Compound & Space group & Case & Method & Remark & Result & experimental value \\
\hline
In2Ga2SeTe3 & Fmm2 & at 4.5 GPa & DFT-LDA & - & volume 24.3 Å3/atom & - \\
tetragonal titanium dioxide (TiO$_{2}$) & P4$_{2}$/mnm & constrained to the SnO$_{2}$ lattice & GW (G₀W₀@PBE) & - & calculated minimum direct band gap 2.655 eV & unstrained TiO2 (rutile, P42/mnm): smallest direct gap = 3.2 eV \\
trigonal ZnHgSe$_{2}$ & P3m1 & sheared by +4.5% between the [11$\bar{2}$0] and [1$\bar{1}$00] axes & MACE-MPA-0+D3(BJ) (machine-learned potential) & - & lowest zone-centre optic mode frequency (negative when imaginary) 26.03 cm^-1 & - \\
Bi3Te2Se & P3m1 & -1.6% biaxial strain in the (0001) plane & GFN1-xTB (tight binding) & - & volume 29.2 Å3/atom & - \\
orthorhombic SnSi$_{3}$Ge$_{4}$ & Amm2 & -3% equibiaxial strain in (001) & CHGNet 0.3.0 (machine-learned potential) & - & lowest zone-centre optic mode frequency (negative when imaginary) 28.27 cm^-1 & - \\
α-germanium nitride & - & -2.4% (0001) biaxial strain, out-of-plane dimension fixed & DFT (PBEsol) & without LO-TO splitting & ω$_{max}$(Γ) 920 cm^-1 & unstrained Ge3N4 (Fd-3m): highest zone-centre phonon = 854 cm⁻¹ (polycrystal, Raman) \\
hexagonal InZnEu$_{6}$ & P$\bar{6}$m2 & - & PET-OMat-S (machine-learned potential) & without LO-TO splitting & ω$_{max}$(Γ) 97 cm^-1 & - \\
alpha-tin selenide & - & +0.75% strain applied along the [010] axis & rev-vdW-DF2 & - & effective mass of electrons 0.15 m0 & - \\
stannite copper cadmium tin selenide & - & P = 1 GPa & DFT-LDA & - & volume 23.1 Å3/atom & Cu2CdSnSe4 (I-42m) at ambient pressure: volume = 24.26 Å³/atom (diffraction) \\
Ba6PbSnO2 & P4/mmm & - & HSE06 hybrid DFT & - & calculated bandgap energy 0.00 eV & - \\
monoclinic Sn$_{2}$Ni$_{3}$Au$_{2}$ & C2/m & +0.75% strain applied along the [001] axis & DFT (PBE) & - & DOS within ~0.2 eV of E$_{F}$ 0.666 states/eV per atom; strain-induced change in total energy 0.165 meV/atom; axial stress under uniaxial loading (tensile positive) 0.484 GPa & - \\
orthorhombic Zn$_{4}$Te$_{2}$SSe & Amm2 & P = 4 GPa & HSE06@PBE & - & calculated bandgap energy 1.90 eV & - \\
beta-quartz silica & - & - & DFT (PBE) & - & effective mass of electrons 0.52 m0 & SiO2 (amorphous): electron mass = 0.5 m_e (film, tunnelling effective mass, thermally grown thin oxide, Fowler-Nordheim tunnelling) \\
orthorhombic CoY$_{2}$BaO$_{5}$ & Immm & - & LDA+U & - & largest single-site spin moment (m$_{max}$) 2.698 Bohr magnetons & - \\
tetragonal GST124 (GeSb$_{2}$Te$_{4}$) & I$\bar{4}$m2 & - & DFT (PBE) & - & volume 32.2 Å3/atom & - \\
HfNb2N3 & I4/mmm & -1% uniaxial strain along [001] & DFT (PBEsol) & - & lattice constant a 3.126 Å; lattice constant c 13.21 Å; density 10.46 g/cc; average nearest-neighbor distance 2.160 Å; minimum first-shell distance around N 2.150 Å; largest N–ligand distance in the first coordination shell 2.304 Å & - \\
monoclinic Ni$_{4}$GeSi$_{3}$ & Pm & +2.4% (010) biaxial strain, out-of-plane dimension fixed & DFT (PBE) & - & DOS within ~0.2 eV of E$_{F}$ 0.332 states/eV per atom; direction-averaged in-plane stress σ$_{ip}$ (positive for tension) 6.710 GPa & - \\
trigonal Sn$_{2}$K$_{2}$AsSb & P3m1 & - & GLLB-SC & - & calculated minimum direct band gap 0.743 eV & - \\
Pt2NiIn & C2/m & - & PET-OMat-S (machine-learned potential) & - & VRH shear modulus G 36.57 GPa; Young's modulus E in the Hill approximation 102.1 GPa; Poisson's ratio (Voigt–Reuss–Hill average) 0.396; polycrystalline P-wave velocity 3.776 km s⁻¹; v$_{t}$ (polycrystal) 1.566 km s⁻¹; Debye temperature (elastic) 210.7 K & - \\
monoclinic Ti$_{3}$WO$_{8}$ & P2/m & - & DFT (PBEsol) & - & enthalpy of formation -2.82 eV/atom & - \\
rhombohedral GaScMg$_{3}$O$_{6}$ & R3m & - & DFT (PBE) & - & direction-averaged hole mass m$_{h}$ (harmonic mean) 1.248 m0 & - \\
Cd2HgS3 & I-4m2 & - & DFT (PBEsol) & without LO-TO splitting & ω$_{max}$(Γ) 282 cm^-1 & - \\
ScInSe2Te & - & sheet, on the lattice of ScAsSe2Te & DFT (PBE) & doubtful & WF 5.37 eV & - \\
orthorhombic Ba$_{2}$Si$_{3}$Ge & Imm2 & ε = +3% along [010], all other strain components zero & optB88-vdW & - & DOS within ~0.2 eV of E$_{F}$ 0.337 states/eV per atom; strain-induced change in total energy 5.385 meV/atom; axial stress under uniaxial loading (tensile positive) 2.032 GPa & - \\